{"compound": "ordered Mg0.25Zn0.75Se (100) surface", "space_group": "No. 215", "method": "r²SCAN+rVV10", "E_surf [J/m^2]": 0.7}
{"compound": "Bi3B5O12", "space_group": "Pnma", "system": "scheme: MBD-FI, parts: layers", "method": "HSE06 without dispersion (on r²SCAN+rVV10's structures)", "exfoliation energy per unit area from dispersion-uncorrected HSE06 [meV/Å²]": 32.1}
{"compound": "lead diselenide", "space_group": "No. 186", "method": "vdW-DF-cx", "crystallographic density Dx [g cm⁻³]": 7.76, "formation energy with respect to competing phases [meV atom⁻¹]": 274, "Fermi-level density of states [per eV per atom]": 0.56}
{"compound": "K3AuSi4 (010) surface", "space_group": "No. 59", "method": "RPBE", "remark": "relaxed again to a volume 9% larger than its try's", "RPBE adsorption energy of H [eV]": 0.63}
{"compound": "Ba2Cu2Cd2S5 (31-1) surface", "space_group": "No. 12", "method": "r²SCAN+rVV10", "E_surf [J/m^2]": 0.6}
{"compound": "ScMn4Al8", "space_group": "No. 139", "method": "r2SCAN", "incompressibility [GPa]": 99}
{"compound": "ordered ZnTe0.8Se0.2", "space_group": "No. 156", "method": "r²SCAN+rVV10", "crystallographic density Dx [g cm⁻³]": 5.64, "formation energy with respect to competing phases [meV atom⁻¹]": 23, "atomization energy per atom [eV per atom]": 2.68}
{"compound": "potassium tetraperoxotantalate(V)", "space_group": "No. 121", "method": "HSE06", "HSE06 integrated intensity of the strongest infrared band [km/mol per formula unit]": 594, "ΣI_IR/V (all modes, HSE06) [km/mol per Å³]": 12.79, "HSE06 intensity of the strongest IR band as a share of the total IR intensity [%]": 25, "maximum phonon frequency ω_max at Γ (HSE06, no NAC) [1/cm]": 955, "measured": "highest zone-centre phonon = 833 cm⁻¹ (powder, room-temperature Raman)"}